Computed values

1. LaY3Co4 (Imm2): PBEsol computed electronic band gap 0.00 eV
2. hexagonal Sb2Te, +1.5% biaxial strain in the (10-10) plane, other dimensions held: rVV10 computed electronic band gap 0.00 eV
3. WVGe2Si2 (Cm, No. 8): HSE06 computed electronic band gap 0.00 eV
4. MoCr7 (I4/mmm, No. 139), +1% biaxial strain in the (001) plane: PBEsol computed electronic band gap 0.00 eV
5. K2NaH2F (Cm, No. 8): HSE06 computed electronic band gap 4.38 eV
6. CoTe (cobalt(II) telluride) (P6_3/mmc, No. 194), on the lattice of CrTe: HSE06 (remark: doubtful) computed electronic band gap 0.23 eV
7. Ba2Au2Zn (Immm, No. 71): PBEsol computed electronic band gap 0.00 eV
8. Pd2AgZn (Fm-3m), at 12 GPa: MS2 computed electronic band gap 0.00 eV
9. Ti6ZnSi (Pm-3, No. 200): HSEsol computed electronic band gap 0.00 eV
10. CuAlBr4 (I-4): mBEEF computed electronic band gap 3.09 eV; vs experimental value: CuAlBr4 (P-42c): optical gap = 4.39 eV (powder, diffuse reflectance onset)
11. TiMoZnAl (Pmmm, No. 47), on the lattice of TiMoAuAl: vdW-DF3-opt1 computed electronic band gap 0.00 eV
12. K2PbZnF6 (Fm-3m, No. 225): DD-r2SCANH computed electronic band gap 7.64 eV
13. La2NiAg (P4/mmm, No. 123): AM05 computed electronic band gap 0.00 eV
14. Mg2La2Pd (I4/mmm, No. 139), +3% biaxial strain in the (001) plane: HSE06 computed electronic band gap 0.00 eV
15. AuGaSe2 (P-4m2, No. 115), on the lattice of AgGaSe2: HISS computed electronic band gap 0.43 eV
16. InAlS3 (R3c), -3% uniaxial strain along [0001]: DSH computed electronic band gap 2.91 eV
17. Y3Rh2Ag (P4/mmm, No. 123): HSE06 computed electronic band gap 0.00 eV
18. Ta2Nb2AsN3 (Pmm2), -1.6% biaxial strain in the (001) plane: r²SCAN (remark: doubtful: the gap is so narrow that the bands may be crossed or inverted) computed electronic band gap 0.04 eV
19. CsTaOBr2Cl2 (C2): HSE06 computed electronic band gap 3.55 eV
20. D0a NbNi3: HSE06 computed electronic band gap 0.00 eV
21. ordered Cd0.5Hg0.25Zn0.25Se0.75S0.25 (Pmm2, No. 25), -1.2% biaxial strain in the (001) plane: M06-SX computed electronic band gap 1.26 eV
22. Pb3CdTe4 (Pmmm, No. 47), -2% biaxial strain in the (001) plane: LDA computed electronic band gap 0.00 eV
23. K2AlH5 (P4/mmm, No. 123): PBEsol computed electronic band gap 2.11 eV
24. KTlIn2F4 (Pm, No. 6): HISS+SOC computed electronic band gap 1.28 eV
25. SrAlInSnO6 (R3): Hartree-Fock computed electronic band gap 12.51 eV
26. stannite Cu2HgSnSe4 (I-42m), +4.5% shear strain between [001] and [110]: r²SCAN computed electronic band gap 0.00 eV; vs experimental value: unstrained Cu2HgSnSe4 (tetragonal, I-42m): band gap = 0.17 eV
27. CdBeSSe (Pmn2_1, No. 31), +2.4% biaxial strain in the (001) plane, other dimensions held: DD-r2SCANH computed electronic band gap 3.38 eV
28. Ru5Ni (P-6m2, No. 187), +2.4% uniaxial strain along [1-100]: HSE06 computed electronic band gap 0.00 eV
29. Ba6GeO8 (Fm-3m): r2SCAN+rVV10 computed electronic band gap 0.92 eV
30. RbLiZnS2 (C2/c, No. 15), +4.5% biaxial strain in the (100) plane, other dimensions held: PBEsol+D3(BJ) computed electronic band gap 2.22 eV
31. Ru2RhNiAl4 (Pmm2, No. 25), -3% uniaxial strain along [100], other dimensions held: HISS computed electronic band gap 0.00 eV
32. CuAu-ordered Ga0.5Al0.5N: HSE06 computed electronic band gap 4.22 eV